DFT results

Task: estimate the PBE result for ordered GaSb₀.₂₅As₀.₇₅ (space group P4̄3m) (remark: doubtful).
Answer: shear modulus (VRH average) 33.20 GPa, Young's modulus (Voigt–Reuss–Hill average) 83.43 GPa, elastic modulus C11 89.32 GPa, elastic modulus C12 40.96 GPa, elastic modulus C44 41.06 GPa and Hill-averaged Poisson ratio 0.256

As measured, SnO2 (P42/mnm) has a Young's modulus of 263 GPa (298 K), a Poisson's ratio of 0.29 (single crystal, Voigt-Reuss-Hill average of ultrasonic elastic constants) and a longitudinal speed of sound of 7.05 km/s. As measured, SnO2 (cassiterite (rutile structure), P42/mnm) has a shear modulus of 101.8 GPa (298 K, isotropic average). As measured, SnO2 (rutile, P42/mnm) has a transverse speed of sound of 3.818 km/s (298 K, Hill average from single-crystal constants, ultrasonic pulse) and a Debye temperature of 554.8 K (298 K, from elastic constants, Hill average of measured single-crystal constants).
Task: estimate the MACE-MPA-0 (machine-learned potential) result for SnO₂ (space group Pbca).
Answer: shear modulus (VRH average) 70.05 GPa, Young's modulus (Voigt–Reuss–Hill average) 182.2 GPa, Hill-averaged Poisson ratio 0.300, longitudinal sound velocity vl (polycrystalline) 6.206 km/s, transverse acoustic velocity vT in polycrystalline form 3.314 km/s and θD from elastic constants 467.8 K

Q: What does MACE-MPA-0 (machine-learned potential) give for Ga₃P₂Sb (space group P3m1)?
A: The shear modulus (VRH average) is 32.18 GPa, the Young's modulus (Voigt–Reuss–Hill average) is 82.80 GPa, the elastic modulus C11 is 105.1 GPa, the elastic modulus C12 is 39.67 GPa, the elastic modulus C13 is 40.79 GPa and the elastic modulus C33 is 131.8 GPa.

Task: estimate the PET-OMat-S (machine-learned potential) result for TaSiC₂ (space group P3m1).
Answer: shear modulus (VRH average) 68.33 GPa, Young's modulus (Voigt–Reuss–Hill average) 183.5 GPa, elastic modulus C11 341.0 GPa, elastic modulus C12 109.1 GPa, elastic modulus C13 118.6 GPa and elastic modulus C33 377.7 GPa

Task: estimate the PET-OMat-S (machine-learned potential) result for TaNbCN (space group P3m1).
Answer: shear modulus (VRH average) 135.8 GPa, Young's modulus (Voigt–Reuss–Hill average) 351.0 GPa, elastic modulus C11 418.9 GPa, elastic modulus C12 133.2 GPa, elastic modulus C13 246.6 GPa and elastic modulus C33 518.0 GPa

Task: estimate the PET-MAD-S 1.6 (machine-learned potential) result for HfSiC2 (space group P63mc).
Answer: shear modulus (VRH average) 76.79 GPa, Young's modulus (Voigt–Reuss–Hill average) 198.7 GPa, elastic modulus C11 280.0 GPa, elastic modulus C12 93.42 GPa, elastic modulus C13 103.9 GPa and elastic modulus C33 285.4 GPa

In the lab, unstrained ZrN (cubic rocksalt, Fm-3m) shows a shear modulus of 157 GPa. In the lab, unstrained ZrN (fcc, Fm-3m) shows a Young's modulus of 510 GPa.
Q: What does CHGNet 0.3.0 (machine-learned potential) give for ZrN (space group Fm-3m) (on the lattice of TiN)?
A: The shear modulus (VRH average) is 116.2 GPa, the Young's modulus (Voigt–Reuss–Hill average) is 333.4 GPa, the elastic modulus C11 is 1301 GPa, the elastic modulus C12 is 623.8 GPa, the elastic modulus C44 is 45.53 GPa and the Hill-averaged Poisson ratio is 0.435.

Task: estimate the SevenNet-0 (machine-learned potential) result for Hf₃VC₄ (space group Pm3̄m).
Answer: shear modulus (VRH average) 146.8 GPa, Young's modulus (Voigt–Reuss–Hill average) 370.9 GPa, elastic modulus C11 552.0 GPa, elastic modulus C12 115.2 GPa, elastic modulus C44 112.0 GPa and Hill-averaged Poisson ratio 0.263

Q: What does PET-OMat-S+D3(BJ) (machine-learned potential) give for Sr₃SSe₂ (space group P6̄m2) (lattice fixed to that of Ca₃SSe₂)?
A: The shear modulus (VRH average) is 34.57 GPa, the Young's modulus (Voigt–Reuss–Hill average) is 92.16 GPa, the elastic modulus C11 is 117.0 GPa, the elastic modulus C12 is 79.19 GPa, the elastic modulus C13 is 72.27 GPa and the elastic modulus C33 is 148.7 GPa.

Task: estimate the SevenNet-0 (machine-learned potential) result for Ba₂F₃Cl (space group R3m).
Answer: shear modulus (VRH average) 14.77 GPa, Young's modulus (Voigt–Reuss–Hill average) 38.73 GPa, elastic modulus C11 68.49 GPa, elastic modulus C12 29.16 GPa, elastic modulus C13 19.62 GPa and elastic modulus C33 44.73 GPa

Task: estimate the PET-OMAD-S (machine-learned potential) result for ordered Sn₀.₁Si₀.₄Ge₀.₅ (space group I4̄m2).
Answer: shear modulus (VRH average) 36.92 GPa, Young's modulus (Voigt–Reuss–Hill average) 94.02 GPa, elastic modulus C11 126.6 GPa, elastic modulus C12 30.79 GPa, elastic modulus C13 50.55 GPa and elastic modulus C33 104.6 GPa

Q: What does PET-MAD-S 1.6 (machine-learned potential) give for ordered GaP₀.₂₅As₀.₅Sb₀.₂₅ (space group P3m1)?
A: The shear modulus (VRH average) is 39.52 GPa, the Young's modulus (Voigt–Reuss–Hill average) is 97.97 GPa, the elastic modulus C11 is 117.5 GPa, the elastic modulus C12 is 40.76 GPa, the elastic modulus C13 is 25.68 GPa and the elastic modulus C33 is 145.2 GPa.

Q: What does PET-OMat-S (machine-learned potential) give for NaPtGe₃ (space group I4mm)?
A: The shear modulus (VRH average) is 13.21 GPa, the Young's modulus (Voigt–Reuss–Hill average) is 37.14 GPa, the elastic modulus C11 is 69.69 GPa, the elastic modulus C12 is 55.22 GPa, the elastic modulus C13 is 64.04 GPa and the elastic modulus C33 is 108.6 GPa.

Measurements on BN (cubic (c-BN), F-43m) find a shear modulus of 405 GPa. Measurements on BN (hexagonal, P63/mmc) find a Young's modulus of 33.8 GPa (ceramic, 298 K, hot-pressed, perpendicular to pressing direction).
Task: estimate the LDA result for BN (space group P6̄m2).
Answer: shear modulus (VRH average) 97.08 GPa and Young's modulus (Voigt–Reuss–Hill average) 236.5 GPa

Task: estimate the SevenNet-l3i5 (machine-learned potential) result for Pb₂SbTaS₆ (space group C2/m).
Answer: shear modulus (VRH average) 12.73 GPa, Young's modulus (Voigt–Reuss–Hill average) 35.36 GPa, Hill-averaged Poisson ratio 0.389, longitudinal sound velocity vl (polycrystalline) 3.404 km/s, transverse acoustic velocity vT in polycrystalline form 1.453 km/s and θD from elastic constants 167.1 K

Q: What does PET-OMat-S (machine-learned potential) give for LaOs₃Si₂ (space group P6/mmm)?
A: The shear modulus (VRH average) is 74.28 GPa, the Young's modulus (Voigt–Reuss–Hill average) is 198.6 GPa, the elastic modulus C11 is 277.1 GPa, the elastic modulus C12 is 167.2 GPa, the elastic modulus C13 is 156.6 GPa and the elastic modulus C33 is 309.8 GPa.

Q: What does MACE-MPA-0 (machine-learned potential) give for BaPd₅ (space group P6/mmm) (lattice fixed to that of CaPd₅)?
A: The shear modulus (VRH average) is 48.27 GPa, the Young's modulus (Voigt–Reuss–Hill average) is 127.5 GPa, the elastic modulus C11 is 172.7 GPa, the elastic modulus C12 is 89.49 GPa, the elastic modulus C13 is 83.29 GPa and the elastic modulus C33 is 212.7 GPa.

Task: estimate the PET-OMat-S (machine-learned potential) result for ReAuZn2 (space group P4/mmm).
Answer: shear modulus (VRH average) 30.55 GPa, Young's modulus (Voigt–Reuss–Hill average) 85.89 GPa, elastic modulus C11 234.8 GPa, elastic modulus C12 138.6 GPa, elastic modulus C13 113.2 GPa and elastic modulus C33 187.0 GPa

Task: estimate the MACE-MPA-0 (machine-learned potential) result for FeMn₇C₂ (space group P4/mmm).
Answer: shear modulus (VRH average) 92.47 GPa, Young's modulus (Voigt–Reuss–Hill average) 227.2 GPa, elastic modulus C11 236.7 GPa, elastic modulus C12 106.4 GPa, elastic modulus C13 51.90 GPa and elastic modulus C33 368.1 GPa

Q: What does PET-MAD-S 1.6 (machine-learned potential) give for ordered BiSbSe₀.₅Te₂.₅ (space group Pm)?
A: The shear modulus (VRH average) is 13.22 GPa, the Young's modulus (Voigt–Reuss–Hill average) is 33.14 GPa, the Hill-averaged Poisson ratio is 0.253, the longitudinal sound velocity vl (polycrystalline) is 2.444 km/s, the transverse acoustic velocity vT in polycrystalline form is 1.405 km/s and the θD from elastic constants is 143.1 K.

Task: estimate the PET-OMAD-S (machine-learned potential) result for LiYInP₂ (space group Pmmm).
Answer: shear modulus (VRH average) 30.25 GPa, Young's modulus (Voigt–Reuss–Hill average) 78.52 GPa, Hill-averaged Poisson ratio 0.298, longitudinal sound velocity vl (polycrystalline) 4.647 km/s, transverse acoustic velocity vT in polycrystalline form 2.494 km/s and θD from elastic constants 312.8 K

Q: What does SevenNet-0 (machine-learned potential) give for CoAuSn₈ (space group C222)?
A: The shear modulus (VRH average) is 9.34 GPa, the Young's modulus (Voigt–Reuss–Hill average) is 26.43 GPa, the Hill-averaged Poisson ratio is 0.414, the longitudinal sound velocity vl (polycrystalline) is 2.804 km/s, the transverse acoustic velocity vT in polycrystalline form is 1.072 km/s and the θD from elastic constants is 124.4 K.

When Ge (Fd-3m) is measured, the shear modulus is 52 GPa (300 K) and the Young's modulus is 128 GPa.
Task: estimate the GFN1-xTB (tight binding) result for lonsdaleite Ge.
Answer: shear modulus (VRH average) 30.96 GPa, Young's modulus (Voigt–Reuss–Hill average) 80.93 GPa, elastic modulus C11 114.5 GPa, elastic modulus C12 55.37 GPa, elastic modulus C13 40.53 GPa and elastic modulus C33 127.1 GPa

Q: What does PET-OMat-S (machine-learned potential) give for BaTaO₃ (space group Pm3̄m)?
A: The shear modulus (VRH average) is 83.22 GPa, the Young's modulus (Voigt–Reuss–Hill average) is 215.3 GPa, the elastic modulus C11 is 329.9 GPa, the elastic modulus C12 is 95.69 GPa, the elastic modulus C44 is 66.04 GPa and the Hill-averaged Poisson ratio is 0.293.

When SnGe3Te4 (alloy, R3m) is measured, the shear modulus is 16.5 GPa (resonant ultrasound spectroscopy at room temperature) and the Young's modulus is 42.9 GPa (resonant ultrasound spectroscopy at room temperature).
Q: What does PET-OMat-S (machine-learned potential) give for SnGe3Te4 (space group R-3m)?
A: The shear modulus (VRH average) is 26.57 GPa, the Young's modulus (Voigt–Reuss–Hill average) is 65.69 GPa, the elastic modulus C11 is 75.77 GPa, the elastic modulus C12 is 16.77 GPa, the elastic modulus C13 is 31.59 GPa and the elastic modulus C33 is 61.82 GPa.

Q: What does MACE-MPA-0 (machine-learned potential) give for YBO₃ (space group Pm3̄m)?
A: The shear modulus (VRH average) is 146.8 GPa, the Young's modulus (Voigt–Reuss–Hill average) is 364.6 GPa, the elastic modulus C11 is 322.9 GPa, the elastic modulus C12 is 191.5 GPa, the elastic modulus C44 is 249.3 GPa and the Hill-averaged Poisson ratio is 0.242.

When ZrO2 (monoclinic, P21/c) is measured, the shear modulus is 97 GPa (polycrystal, extrapolated to zero porosity) and the Poisson's ratio is 0.3 (ceramic). When ZrO2 (phase not stated) is measured, the Young's modulus is 200 GPa, the longitudinal speed of sound is 7.02 km/s (ceramic, sample density 5.70 g/cm3) and the transverse speed of sound is 3660 m/s (ceramic, sample density 5.70 g/cm3).
Q: What does PBEsol give for ZrO2 (space group Pbca)?
A: The shear modulus (VRH average) is 66.95 GPa, the Young's modulus (Voigt–Reuss–Hill average) is 178.5 GPa, the Hill-averaged Poisson ratio is 0.333, the longitudinal sound velocity vl (polycrystalline) is 7.189 km/s and the transverse acoustic velocity vT in polycrystalline form is 3.598 km/s.

Task: estimate the PET-OMat-S (machine-learned potential) result for Nb₃VB₄ (space group Pm).
Answer: shear modulus (VRH average) 191.9 GPa, Young's modulus (Voigt–Reuss–Hill average) 462.3 GPa, Hill-averaged Poisson ratio 0.204, longitudinal sound velocity vl (polycrystalline) 8.578 km/s, transverse acoustic velocity vT in polycrystalline form 5.230 km/s and θD from elastic constants 772.6 K

Task: estimate the PET-OMat-S (machine-learned potential) result for FeCo₃Se₈ (space group R3̄).
Answer: shear modulus (VRH average) 69.18 GPa, Young's modulus (Voigt–Reuss–Hill average) 171.5 GPa, elastic modulus C11 199.4 GPa, elastic modulus C12 61.37 GPa, elastic modulus C13 69.17 GPa and elastic modulus C33 188.2 GPa

As measured, InSb (F-43m) has a shear modulus of 23 GPa (isotropic average), a Young's modulus of 61.9 GPa (zincblende, isotropic polycrystal average), a C11 of 68.47 GPa (zincblende, 298 K), a C12 of 36.49 GPa (single crystal, 298 K), a C44 of 30.71 GPa (single crystal, 300 K) and a Poisson's ratio of 0.298 (isotropic average of measured elastic constants).
Task: estimate the PBEsol result for zinc-blende InSb (space group F4̄3m).
Answer: shear modulus (VRH average) 20.11 GPa, Young's modulus (Voigt–Reuss–Hill average) 52.14 GPa, elastic modulus C11 60.52 GPa, elastic modulus C12 33.71 GPa, elastic modulus C44 26.40 GPa and Hill-averaged Poisson ratio 0.296

Task: estimate the PBE result for ordered Mg₂Sn₀.₅Si₀.₅O₄ (space group F4̄3m).
Answer: shear modulus (VRH average) 77.96 GPa, Young's modulus (Voigt–Reuss–Hill average) 199.3 GPa, elastic modulus C11 227.5 GPa, elastic modulus C12 110.9 GPa and elastic modulus C44 94.68 GPa

Task: estimate the PET-OMat-S (machine-learned potential) result for PdNiGeSi (space group Pm).
Answer: shear modulus (VRH average) 48.29 GPa and Young's modulus (Voigt–Reuss–Hill average) 129.5 GPa